{"compound": "sulvanite Cu3NbSe4", "space_group": "P-43m", "method": "LAK", "cell length a [Å]": 5.772, "lab value": "a = 5.638 Å (X-ray diffraction)"}
{"compound": "Be2(BO3)(OH)", "space_group": "Pbca", "method": "PBEsol", "total (electronic + ionic) dielectric constant": 5}
{"compound": "chalcopyrite ZnSnP2", "method": "PBE+D3", "remark": "without LO-TO splitting", "top zone-centre optical mode [1/cm]": 354}
{"compound": "cubic AlSb", "method": "PET-OMat, harmonic, on a structure that the potential relaxed and DFT didn't", "long-wavelength transverse optical (TO) phonon frequency [1/cm]": 304, "lab value": "zone-centre TO phonon 319 cm⁻¹ (300 K)"}
{"compound": "LaRu4P12", "space_group": "Im-3", "method": "SCAN", "cell length a [Å]": 8.053, "lab value": "a = 8.061 Å (filled skutterudite, 300 K, synchrotron diffraction)"}
{"compound": "rock-salt AgCl", "method": "MS2", "C33 [GPa]": 67.3, "C44 [GPa]": 4.5, "C66 [GPa]": 4.5, "lab value": "C44 6.25 GPa (NaCl structure, single crystal, 298 K)"}
{"compound": "SeO2", "space_group": "P42/mbc", "method": "rev-vdW-DF2", "heat of formation [eV per atom]": -0.7, "lab value": "formation enthalpy -225.4 kJ/mol (298 K)"}
{"compound": "orthorhombic Ru2Si3", "method": "revPBE", "volume per atom [Å3/atom]": 14, "lab value": "volume 13.45 Å³/atom (diffraction)"}
{"compound": "GdFeO3", "space_group": "Pnma", "method": "r2SCAN+D3", "remark": "without LO-TO splitting", "top zone-centre optical mode [1/cm]": 634, "lab value": "highest zone-centre phonon 640.5 cm⁻¹ (powder, 80 K, Raman)"}
{"compound": "europium indium arsenide (EuIn2As2)", "space_group": "P6_3/mmc", "method": "PBE+D3", "compressional wave velocity vp [km s⁻¹]": 3.62, "transverse sound velocity [km s⁻¹]": 2.03, "ΘD [K]": 224}
{"compound": "Sc-Au compound ScAu2", "space_group": "I4/mmm", "method": "optB88-vdW", "cell length a [Å]": 3.562, "lattice constant c [Å]": 8.793, "lab value": "a = 3.508, c = 8.725 Å (MoSi2 type)"}
{"compound": "3R-LaCuO2", "method": "RPBE", "remark": "the highest polar mode's", "long-wavelength transverse optical (TO) phonon frequency [1/cm]": 559}
{"compound": "zinc telluride (ZnTe)", "space_group": "F-43m", "method": "vdW-DF2", "cell length a [Å]": 6.364, "lab value": "a = 6.102 Å (sphalerite, 298 K)"}
{"compound": "LiGaO2", "space_group": "Pna21", "method": "vdW-DF3-opt2", "volume per atom [Å3/atom]": 11, "lab value": "volume 10.75 Å³/atom (diffraction)"}
{"compound": "aragonite-type BaCO3", "method": "B3LYP", "cell length a [Å]": 6.626, "b lattice parameter [Å]": 5.361, "lattice constant c [Å]": 8.985, "lab value": "a = 6.436, b = 5.31, c = 8.912 Å (298 K, diffraction, on the paper's own axes)"}
{"compound": "pseudo-hollandite TlCr5Se8", "method": "BLYP", "volume per atom [Å3/atom]": 23, "lab value": "volume 20.76 Å³/atom (diffraction)"}
{"compound": "C15 ZrFe2", "space_group": "Fd-3m", "method": "BEEF-vdW", "cell length a [Å]": 7.078, "lab value": "a = 7.087 Å (diffraction)"}
{"compound": "brucite (Mg(OH)2)", "method": "r2SCAN, Reuss's bound, as under hydrostatic pressure", "K0 [GPa]": 46, "lab value": "bulk modulus 40 GPa (brucite, 298 K)"}
{"compound": "Y2Mo4O15", "space_group": "P21/c", "method": "PBE", "heat of formation [eV per atom]": -2.5}
{"compound": "A15 V3Ge", "method": "r2SCAN+D4", "volume per atom [Å3/atom]": 13, "lab value": "volume 13.55 Å³/atom (diffraction)"}
{"compound": "orthorhombic SmAlO3", "method": "vdW-DF2", "heat of formation [eV per atom]": -3.6, "lab value": "formation enthalpy -1790 kJ/mol (perovskite, 298 K)"}
{"compound": "L12 Ni3Si", "method": "vdW-DF-cx", "heat of formation [eV per atom]": -0.5, "lab value": "formation enthalpy -149 kJ/mol (298 K)"}
{"compound": "2H-SnS2", "method": "r2SCAN+D3", "high-frequency dielectric constant": 6.72, "lab value": "electronic permittivity 5.7 (along c, infrared reflectivity)"}
{"compound": "thallium oxide (Tl2O)", "space_group": "R-3m", "method": "optB86b-vdW", "volume per atom [Å3/atom]": 23, "lab value": "volume 22.51 Å³/atom (diffraction)"}
{"compound": "rock-salt BaTe", "space_group": "Fm-3m", "method": "B3LYP", "calculated minimum direct band gap [eV]": 3.30}
{"compound": "Rb5Li6B11O22", "space_group": "C2", "method": "revPBE+D3", "volume per atom [Å3/atom]": 13, "lab value": "volume 12.34 Å³/atom (153 K, diffraction)"}
{"compound": "sphalerite-type CuF", "method": "HSE06+D3", "calculated band-gap energy [eV]": 0.4}
{"compound": "pyrochlore Nd2Zr2O7", "method": "MS2", "compressional wave velocity vp [km s⁻¹]": 6.83, "transverse sound velocity [km s⁻¹]": 3.81, "ΘD [K]": 527, "lab value": "Debye temperature 514 K (pyrochlore, powder, calorimetric, heat capacity)"}
{"compound": "c-BN", "method": "r2SCAN-L", "volume per atom [Å3/atom]": 6, "lab value": "volume 5.91 Å³/atom (diffraction)"}
{"compound": "yttrium boride (YB6)", "space_group": "Pm-3m", "method": "MS2", "C33 [GPa]": 488, "C44 [GPa]": 35.7, "C66 [GPa]": 35.7}
{"compound": "Cu-Sn compound Cu6Sn5", "space_group": "C2/c", "method": "PBE", "cell length a [Å]": 11.142, "b lattice parameter [Å]": 7.386, "lattice constant c [Å]": 9.935, "unit-cell angle β [degrees]": 98.51, "lab value": "a = 11.022, b = 7.282, c = 9.827 Å (on the paper's own axes)"}
{"compound": "bertrandite Be4Si2O7(OH)2", "method": "MS2", "C33 [GPa]": 235, "C44 [GPa]": 94.9, "C66 [GPa]": 64.2}